| crystal | symmetry | case | functional | calculated bandgap [eV] | expt. |
|---|---|---|---|---|---|
| cesium rubidium hydride (CsRbH2) | R-3m | (11-20)-oriented surface, film thickness 8.8 Å | DFT (PBE) | 2.15 | - |
| Ta2Se | P4/nmm | (100) surface, 5.0 Å film | DFT (r2SCAN) | 0.00 | bulk Ta2Se (P4/nmm): band gap 0 eV (a metal, no gap) |
| Ta2WMo2 | Cm | - | RPBE | 0.00 | - |
| fcc aluminium | - | (111)-oriented surface, film thickness 14.0 Å | WC | 0.00 | bulk Al (Fm-3m): band gap 0 eV (a metal, no gap) |
| cadmium zinc telluride (Cd2ZnTe3) | P3m1 | (11-20)-oriented surface, film thickness 9.2 Å | HSE06@PBE | 2.13 | - |
| zincblende zinc telluride | - | - | DFT (PBE) | 1.07 | band gap 2.26 eV (bulk) |
| WMoSe3Te | - | two-dimensional crystal | HSE03 | 1.65 | - |
| β-GaAlO3 | C2/m | - | DFT (PBE) | 3.15 | GaAlO3 (alloy, R-3c): band gap 6.45 eV (film, XPS energy-loss onset) |
| hexagonal gallium mononitride | - | - | DFT (PBEsol) | 1.90 | band gap 3.51 eV (wurtzite, 2 K) |
| Ta3CN2 | Imm2 | (010) surface, 4.5 Å film | DFT (r2SCAN) | 0.00 | - |
| PbCdSSe | R3m | (11-20) surface, 6.3 Å film | hybrid DFT (HSE06) | 2.36 | - |
| MnP-type palladium monosilicide | Pnma | (001)-oriented surface, film thickness 9.1 Å | optB88-vdW | 0.00 | bulk PdSi (B31, Pnma): band gap 0 eV (a metal, no gap) |
| alpha-quartz GeO2 | P3221 | (0001) surface, 11.4 Å film | DFT (r2SCAN) | 4.24 | bulk GeO2 (hexagonal, quartz type, P3121): band gap 6.6 eV |
| rock-salt TiN | Fm-3m | (110) surface, 7.4 Å film | revPBE | 0.00 | bulk TiN (rock-salt (B1), Fm-3m): band gap 0 eV (a metal, no gap) |
| gold thallium iodide (AuTlI4) | P21/c | two-dimensional crystal, 1L | HSE06@PBE | 1.37 | - |
| Ga2PSb | Pmn21 | (110)-oriented surface, film thickness 10.7 Å | DFT (LDA) | 0.86 | - |
| GaAlPSb | - | (11-20)-oriented film, with a thickness of about 8 Å, orientation given in the ordered crystal's own axes | DFT (r2SCAN) | 1.47 | - |
| titanium(IV) oxide (TiO2) | P3121 | (10-11)-oriented surface, film thickness 7.8 Å | SCAN | 3.81 | bulk TiO2 (anatase, I41/amd): band gap 3.2 eV |
| Janus SnSSe | P3m1 | - | HSE06@PBE | 1.40 | SnSSe (alloy, P-3m1): band gap 1.59 eV (nanostructure, diffuse reflectance) |
| Ag2BrI | R3m | - | HSE06@PBE | 2.11 | - |
| sodium monosulfide (Na2S) | Pnma | - | DFT (PBE) | 2.27 | - |
| SnSi2Ge3 | I-4m2 | (100) surface, 8.1 Å film, hydrogen-capped | hybrid DFT (HSE06) | 1.54 | - |
| Sc2Pb4NbBiO12 | Pmm2 | - | B3LYP | 2.23 | - |
| barium hafnium zirconium oxide (Ba2HfZrO6) | P4/mmm | - | DFT (PBE) | 3.32 | - |